At the rev-vdW-DF2 level, a sheet of CoCl2 (two layers, turned 180°, Cl over a deeper Cl) shows a lattice constant a of 3.475 Å, a mean distance to the nearest neighbour of 2.415 Å, a height between the outermost atoms of 8.438 Å and a spacing of the two layers' centres of 5.747 Å.
According to DFT-PBEsol, Cu$_{3}$TeSe (Pm) (2/2 SL) has a density of states within about 0.4 eV of the Fermi level of 0.411 states/eV per atom.
According to DFT (LDA), a sheet of WSSe (double layer, interlayer rotation 180°, S at the W top site) has a binding energy of the two layers of 0.212 J/m².
According to DFT-r2SCAN, La$_{3}$Lu (Imm2) has a density of 6.867 g/cm³, a mean distance to the nearest neighbour of 3.586 Å, a lattice constant a of 3.767 Å, a lattice constant b of 11.86 Å, a lattice constant c of 6.407 Å and a mean distance from Lu to its 12 nearest neighbours of 3.685 Å.
At the DFT-HSE06 level, a sheet of indium monotelluride (double layer, interlayer rotation 180°, Te–Te eclipsed across the interface) shows an ionization energy of 5.6 eV.
At the DFT-PBEsol level, L12 Fe$_{3}$Pt (Pm-3m) shows a volume of 12 Å³/atom. In experiments on it, the volume is 12.97 Å³/atom (diffraction).
According to DFT-PBEsol, ordered Al$_{0.5}$Ga$_{0.5}$N (P3m1) (1/1 SL) has a density of 4.741 g/cm³, a mean distance to the nearest neighbour of 1.909 Å, a lattice constant a of 3.146 Å, a lattice constant c of 5.096 Å, a mean distance from Ga to its 4 nearest neighbours of 1.940 Å and a mean distance from Al to its 4 nearest neighbours of 1.904 Å.
At the DFT (LDA) level, K2PtSeS (Pmmm) (1 + 1 superlattice) shows a formation energy of -1.0 eV/atom.
According to rigid-ion Morse (force field), ordered Sn$_{0.25}$Si$_{0.5}$Ge$_{0.25}$O$_{2}$ (P-4m2) (2/2 SL) has a volume of 21 Å³/atom.
According to DFT-PBE, Hf2Zr2NbVN6 (P3m1) (1 + 1 superlattice) (remark: not the ground state) has a density of states within about 0.4 eV of the Fermi level of 0.456 states/eV per atom, a spin polarisation near the Fermi level of 11.86 % and a largest spin moment on one atom of 0.321 μB.
According to DFT-PBE, ordered Cd$_{0.5}$Zn$_{0.25}$Hg$_{0.25}$S$_{0.5}$Se$_{0.5}$ (Pm) (1/1 SL) (remark: doubtful: the gap is so narrow that the bands may be inverted) has a hole mass (harmonic mean over directions) of 0.102 m_e.
At the SCAN level, CoNiGeSi (Pm) (2/2 SL) shows a calculated band gap of 0.0 eV.